compound & symmetry & system & functional & remark & result & lab value \\
\hline
tetragonal CdZn$_4$Te$_5$ & I$\bar{4}$m2 & +0.5% uniaxial strain along [001] & DFT-LDA & - & lattice constant a 4.291 Å; c-axis lattice parameter 30.70 Å; mass per unit volume 5.945 g/cc; avg. NN distance r$_{NN}$ 2.623 Å; shortest center-to-vertex distance in the Te coordination polyhedron 2.605 Å; maximum distance from Te to its first-shell neighbors 2.759 Å & - \\
trigonal InGa$_2$N$_3$ & P3m1 & - & DFT (PBEsol) & - & volume per atom 12.9 A^3/atom & - \\
zinc blende ZnS & F-43m & -1% biaxial strain in the (001) plane & DFT-LDA & - & softest optical mode frequency at q = 0 (negative if unstable) 294.8 cm^-1; ε$_∞$ (isotropic average) 6.123; mean long-wavelength refractive index 2.474; signed birefringence (n$_ε$ − n$_ω$) 0.018 & unstrained ZnS (F-43m): refractive index = 2.37 (at 589 nm); unstrained ZnS (sphalerite, F-43m): electronic permittivity = 5.2; unstrained ZnS (wurtzite, P63mc): size of the birefringence = 0.004 (single crystal, at 1400 nm) \\
rhombohedral Sn$_3$Si$_7$ & R3m & - & r2SCAN meta-GGA & - & ΔE$_f$ 0.15 eV atom⁻¹ & - \\
hexagonal Ta$_2$VN$_3$ & P$\bar{6}$ & - & DFT (PBE) & - & DOS within ~0.2 eV of E$_F$ 0.185 states/eV per atom & - \\
ZnTa2O6 & P42/mnm & - & DFT (PBE) & - & ΔE$_f$ -2.50 eV atom⁻¹ & - \\
Li4Ni3TeO8 & R-3m & - & r2SCAN meta-GGA & - & net magnetization 0.38 μB per atom & - \\
Ga3AlAsP2Sb & Pm & - & GFN1-xTB (tight binding) & - & energy relative to the ordered Pmm2 structure 1.045 meV/atom & - \\
monoclinic PdTaNbSe$_6$ & Cm & +0.75% biaxial strain in the (001) plane & rVV10 & - & theoretical electronic band gap 0.00 eV & - \\
monoclinic Pd$_2$GeSi & P2$_1$/m & +0.75% biaxial strain in the (010) plane & DFT (PBEsol) & - & lattice constant a 5.678 Å; unit cell dimension b 3.451 Å; c-axis lattice parameter 6.219 Å; mass per unit volume 8.546 g/cc; avg. NN distance r$_{NN}$ 2.454 Å; shortest center-to-vertex distance in the Ge coordination polyhedron 2.506 Å & - \\
Pt2InP & Pmn21 & - & DFT (PBEsol) & - & maximum distance from P to its first-shell neighbors 2.679 Å & - \\
α-Ti & P6$_3$/mmc & - & DFT (PBE) & - & bulk modulus 116 GPa & bulk modulus = 108 GPa (hcp) \\
AgSbS2 & R3m & - & PET-OMat-S (machine-learned potential) & without LO-TO splitting & highest phonon wavenumber at q = 0 (without LO–TO splitting) 302 cm^-1 & - \\
tetragonal Rb$_4$HCl$_3$ & P4/mmm & -1.5% biaxial strain in the (100) plane, other dimensions held & PBE0@PBE & - & theoretical min. direct gap 5.349 eV & - \\
Mo2STe3 & P-3m1 & - & r2SCAN meta-GGA & - & theoretical electronic band gap 0.00 eV & - \\
Au2GaBC2 & P-6m2 & - & SevenNet-0 (machine-learned potential) & - & ΔE$_f$ 1.09 eV atom⁻¹ & - \\